At the HSE06 level, Hf5Cd (P4/mmm) (+1% uniaxial strain along [100]) shows a calculated band gap of 0.0 eV.
According to HSE06, HfSn2GeO8 (Imm2) has a calculated band gap of 3.6 eV.
At the HSE03 level, Ni3Sn-type InTi$_{3}$ shows a calculated band gap of 0.0 eV.
According to HSE06, tetragonal VTi$_{2}$ZrGe$_{2}$ (P4mm) has a calculated band gap of 0.0 eV.
According to r²SCAN+D3(BJ), tetragonal Zn$_{2}$HgCdSe$_{4}$ (I$\bar{4}$) has a calculated band gap of 0.9 eV.
According to r²SCAN+D4, orthorhombic Al$_{2}$NP (Pmn2$_{1}$) has a calculated band gap of 0.7 eV.
According to r²SCAN+SOC, orthorhombic AlSc$_{2}$YN$_{4}$ (Pmmm) has a calculated band gap of 0.6 eV.
According to vdW-DF2, tetragonal GaZn$_{2}$Sc$_{3}$ (P4/mmm) has a calculated band gap of 0.0 eV.
According to RS-DDH, rhombohedral elemental fluorine (R$\bar{3}$m) has a calculated band gap of 10.4 eV.
At the r²SCANh level, orthorhombic Hf$_{2}$PbSrO$_{6}$ (Imm2) (uniaxial strain ε = -1% along [001]) shows a calculated band gap of 4.7 eV.
At the PBEsol level, InAlPSb (R3m) (+1.2% uniaxial strain along [1-100]) shows a calculated band gap of 0.0 eV.
According to HSEsol, cubic ZnIr$_{2}$Ge (Fm$\bar{3}$m) (cell parameters taken from Ni$_{2}$ZnGe) has a calculated band gap of 0.0 eV.
At the PBEsol level, cubic In$_{2}$AgSc (Fm$\bar{3}$m) shows a calculated band gap of 0.0 eV.
According to HSE06, trigonal Ga$_{2}$Zr$_{4}$CN (P$\bar{3}$m1) has a calculated band gap of 0.0 eV.
According to HSE06, tetragonal Ga$_{2}$In$_{2}$Ba (I4/mmm) (+1.2% equibiaxial strain in (110)) has a calculated band gap of 0.0 eV.
At the r²SCANh level, tetragonal CaBaF$_{4}$ (I4$_{1}$/amd) (cell parameters taken from SrCaF$_{4}$) shows a calculated band gap of 8.7 eV.
At the r²SCAN level, orthorhombic Hg$_{2}$AgBSe$_{2}$S$_{2}$ (Pmn2$_{1}$) shows a calculated band gap of 0.6 eV.
At the vdW-DF-cx+U level, Sc2CdO4 (R3m) shows a calculated band gap of 2.3 eV.
According to BLYP, cubic ZnNb$_{6}$Ta (Pm$\bar{3}$) has a calculated band gap of 0.0 eV.
At the HSE06 level, orthorhombic Sn$_{2}$InCu$_{4}$Au (Pmm2) (remark: doubtful: it relaxed to a cell whose proportions differ from the given one's by over 8%) shows a calculated band gap of 0.0 eV.
According to evGW0@PBEsol, rhombohedral Mg$_{3}$BaC$_{4}$N$_{8}$ (R$\bar{3}$m) has a calculated band gap of 4.8 eV.
According to DD-r²SCANH, cubic NbScSr$_{2}$O$_{6}$ (Fm$\bar{3}$m) has a calculated band gap of 5.0 eV.
At the LDA level, orthorhombic Pb$_{2}$Cs$_{2}$I$_{5}$Br (Amm2) shows a calculated band gap of 1.5 eV.
According to r²SCAN+D3(BJ), Ba3Al2WO9 (P-3m1) has a calculated band gap of 2.8 eV.
At the AM05 level, triclinic In$_{2}$YCsI$_{4}$Br$_{2}$ (P1) (uniaxial strain ε = +2% along [001]) shows a calculated band gap of 2.3 eV.
At the sX-LDA level, rhombohedral RhAg$_{2}$KF$_{6}$ (R$\bar{3}$) shows a calculated band gap of 4.1 eV.
According to PBEsol, rhombohedral NiSrCl$_{6}$ (R$\bar{3}$m) (remark: doubtful: the gap is so narrow that the bands may be crossed or inverted) has a calculated band gap of 0.1 eV.
According to evGW0@r²SCAN, cubic perovskite barium zirconium oxide has a calculated band gap of 5.1 eV. Experiment gives it a band gap of 5.0 eV (perovskite, powder, optical spectroscopy).
According to HSE06, cubic MnFr$_{2}$Cl$_{6}$ (Fm$\bar{3}$m) has a calculated band gap of 2.3 eV.
According to HSE06, tetragonal NbSrNO$_{2}$ (P4mm) (cell parameters taken from BaNbNO$_{2}$) has a calculated band gap of 3.0 eV. Experiment gives unstrained NbSrNO2 (perovskite) an optical gap of 1.8 eV.
According to LDA, Al2GaInN3Sb (Pm) (in the unit cell of InGaAl2N3As) has a calculated band gap of 0.0 eV.
At the BEEF-vdW level, tetragonal Al$_{3}$MgSr (I$\bar{4}$m2) shows a calculated band gap of 0.0 eV.